First-principles data

Crystal & Space group & Case & Functional & Remark & Result & experiment \\
\hline
CsGeI3 & R3m & - & GGA-PBE & - & calculated minimum direct band gap 1.012 eV & band gap 1.53 eV \\
B2 CoTi & Pm$\bar{3}$m, no. 221 & - & revTPSS & doubtful & DOS near E$_F$ (about ±0.2 eV) 0.735 states/eV per atom; spin polarization near the Fermi level 65.22 % & - \\
zinc aluminate spinel & Fd$\bar{3}$m, no. 227 & - & r²SCAN & - & volume per atom 9.4 Å³/atom & volume 9.44 Å³/atom (diffraction) \\
MgZn2-type Be$_2$Cr & - & -2.4% biaxial strain in the (10-10) plane, other dimensions held & GGA-PBE & doubtful & mean NN distance 2.162 angstrom; shortest Cr nearest-neighbour distance 2.412 angstrom; longest center-to-vertex distance in the Cr coordination polyhedron 2.595 angstrom & - \\
K2BiNbO6 & P4/mmm & at 10 GPa & PET-MAD-S 1.6 (machine-learned potential) & - & volume per atom 12.9 Å³/atom & - \\
orthorhombic HfZrTi$_2$Se$_8$ (hafnium zirconium titanium selenide) & Pmm2, no. 25 & +2% biaxial strain in the (001) plane, other dimensions held & GGA-PBEsol & - & elastic strain energy 11.15 meV per atom; half-trace of the in-plane stress tensor (compression negative) 3.678 GPa & - \\
monoclinic Ti-Pt-Zn compound Ti$_4$PtZn & C2/m, no. 12 & - & GGA-PBEsol & - & DOS near E$_F$ (about ±0.2 eV) 0.870 states/eV per atom & - \\
monoclinic Na$_2$CdSnSe$_4$ (sodium cadmium tin selenide) & C2/m, no. 12 & -2.25% biaxial strain in the (010) plane & HSE & - & calculated electronic band gap 1.02 eV & - \\
orthorhombic HfSn$_3$O$_8$ (hafnium tin oxide) & Pmmm, no. 47 & - & GGA-PBE & doubtful: the differences between the cells may be largely numerical noise or rounding & electron effective mass m* 0.24 mₑ & - \\
tetragonal ordered In$_{0.75}$Ga$_{0.25}$Te & I422, no. 97 & at 1 GPa & GGA-PBE & - & volume per atom 30.6 Å³/atom & - \\
Fe3Pd & C2/m & - & GGA-PBEsol & - & average of the 12 shortest interatomic distances from the Fe site 2.591 angstrom & - \\
2H delafossite copper indium oxide & - & -2.4% biaxial strain in the (0001) plane & r²SCAN+rVV10 & - & elastic strain energy 10.45 meV per atom; half-trace of the in-plane stress tensor (compression negative) -5.322 GPa & - \\